First-principles data

With DFT-r2SCAN, we obtain for Pt12AlSi3 (No. 123) a density of states within about 0.4 eV of the Fermi energy of 0.372 states/eV per atom.
Calculations on Sc2FeAl4Ge2 (No. 139) with DFT-PBEsol yield a lowest zone-center optical phonon frequency (negative if imaginary) of 92.04 cm^-1.
Calculations on GeH3BCl5NSi (No. 11) (at p = 1 GPa) with HSE06+D3(BJ) yield an effective mass of electrons of 2.29 m_0.
Calculations on Ca2SnZnO4 (No. 10) (at p = 16 GPa) with DFT-r2SCAN yield an optical transition energy (median) of 6.257 eV.
With MACE-MPA-0 (machine-learned potential), we obtain for TaNO (No. 12) a mean atomic volume of 14 Å³/atom. As measured, it has a volume of 13.51 Å³/atom (diffraction).
With DFT-r2SCAN, we obtain for AgC2N3 (Pnma) (+2.4% biaxial strain in the (100) plane, other dimensions held) an average nearest-neighbor distance of 1.338 Å, a smallest first-neighbour distance of nitrogen of 1.171 Å and a largest N–ligand distance in the first coordination shell of 1.287 Å.
With DFT-r2SCAN, we obtain for ordered Sn0.5Ge0.5AlP2 (No. 42) a mean atomic volume of 21 Å³/atom.
With rigid-ion Morse (force field), we obtain for NiO (Fm-3m) (+0.8% biaxial strain in the (001) plane) (remark: not the ground state) a mean atomic volume of 9 Å³/atom. Measurements on unstrained NiO (Fm-3m) find a volume of 9.12 Å³/atom (diffraction).